Calculated properties

Task: estimate the r2SCANh, of the electrons alone, at long wavelengths result for LaNF2 (Immm, orthorhombic).
Answer: refractive index anisotropy (Δn) 0.270 and refractive index 1.539

Q: What does r2SCAN, of the electrons alone, at long wavelengths give for Y7Ac8ScO24 (P-1)?
A: The refractive index anisotropy (Δn) is 0.036 and the refractive index is 2.044.

Task: estimate the r2SCAN, of the electrons alone, at long wavelengths result for InBiLi2S4 (P2/c, monoclinic).
Answer: refractive index anisotropy (Δn) 0.382 and refractive index 3.025

Q: What does r2SCANh, of the electrons alone, at long wavelengths give for NaBiTi2O6 (R3)?
A: The refractive index anisotropy (Δn) is 0.203 and the refractive index is 2.352.
Experimentally, Na0.5Bi0.5TiO3 (alloy, R3c) has a refractive index of 2.346 (film, at 2066 nm, ellipsometry).

Task: estimate the r2SCAN0, of the electrons alone, at long wavelengths result for W3La2O12 (C222, orthorhombic).
Answer: refractive index anisotropy (Δn) 0.092 and refractive index 1.617

Task: estimate the r2SCANh, of the electrons alone, at long wavelengths result for Ti2AgLaO6 (R3, rhombohedral).
Answer: refractive index anisotropy (Δn) 0.070 and refractive index 2.409

Task: estimate the B3LYP, of the electrons alone, at long wavelengths result for AlAg2BO4 (I-4, tetragonal).
Answer: refractive index anisotropy (Δn) 0.018 and refractive index 1.955

Task: estimate the r2SCANh, of the electrons alone, at long wavelengths result for SnCdK2TeSeS2 (P1, triclinic).
Answer: refractive index anisotropy (Δn) 0.346 and refractive index 2.211

Q: What does HSE06, on the structure from r2SCAN, of the electrons alone, at long wavelengths give for Gd2W4O15 (P21/c)?
A: The refractive index anisotropy (Δn) is 0.049 and the refractive index is 1.780.

Task: estimate the r2SCAN, of the electrons alone, at long wavelengths result for WTaCsO6 (Ima2, orthorhombic).
Answer: refractive index anisotropy (Δn) 0.066 and refractive index 2.132

Q: What does r2SCAN, of the electrons alone, at long wavelengths give for HBO2 (P2_1/c, monoclinic)?
A: The refractive index anisotropy (Δn) is 0.150 and the refractive index is 1.534.
Measurements on it find a refractive index of 1.57 (at 589 nm, middle principal value).

Task: estimate the r2SCAN, of the electrons alone, at long wavelengths result for Bi3NaS5 (C2/m, monoclinic).
Answer: refractive index anisotropy (Δn) 0.557 and refractive index 3.259

Task: estimate the r2SCANh, of the electrons alone, at long wavelengths result for NbTiNdO6 (P3, trigonal).
Answer: refractive index anisotropy (Δn) 0.239 and refractive index 2.103

Q: What does r2SCAN, of the electrons alone, at long wavelengths give for TaInBa2S6 (P2_1/c, monoclinic)?
A: The refractive index anisotropy (Δn) is 0.046 and the refractive index is 2.976.

Q: What does r2SCANh, of the electrons alone, at long wavelengths give for Th3InN5 (P4/ncc, tetragonal)?
A: The refractive index anisotropy (Δn) is 0.050 and the refractive index is 2.729.

Q: What does HSE06, on the structure from r2SCAN+U, of the electrons alone, at long wavelengths give for Na3CaFe2(PO4)3 (P-1)?
A: The refractive index anisotropy (Δn) is 0.029 and the refractive index is 1.655.

Q: What does r2SCAN, of the electrons alone, at long wavelengths give for SrSiTeO6 (P312, trigonal)?
A: The refractive index anisotropy (Δn) is 0.135 and the refractive index is 1.767.

Task: estimate the r2SCAN, of the electrons alone, at long wavelengths result for TiZr7Zn8N16 (Pm, monoclinic).
Answer: refractive index anisotropy (Δn) 0.105 and refractive index 2.598

Task: estimate the r2SCAN, of the electrons alone, at long wavelengths result for GaMgSiN3 (Cc, monoclinic).
Answer: refractive index anisotropy (Δn) 0.027 and refractive index 2.115

Task: estimate the r2SCAN, of the electrons alone, at long wavelengths result for W3Lu2O12 (R-3c, rhombohedral).
Answer: refractive index anisotropy (Δn) 0.028 and refractive index 1.633

Task: estimate the r2SCAN, of the electrons alone, at long wavelengths result for Zn3Li5NaS6 (P31m, trigonal).
Answer: refractive index anisotropy (Δn) 0.076 and refractive index 2.123

Q: What does r2SCAN, of the electrons alone, at long wavelengths give for Cs2HfWB2O9 (C2221)?
A: The refractive index anisotropy (Δn) is 0.021 and the refractive index is 1.641.

Q: What does r2SCAN, of the electrons alone, at long wavelengths give for TaTiBaRbO6 (P3m1, trigonal)?
A: The refractive index anisotropy (Δn) is 0.068 and the refractive index is 2.174.

Q: What does r2SCANh, of the electrons alone, at long wavelengths give for TaTiBaTlO6 (R3m, rhombohedral)?
A: The refractive index anisotropy (Δn) is 0.100 and the refractive index is 2.328.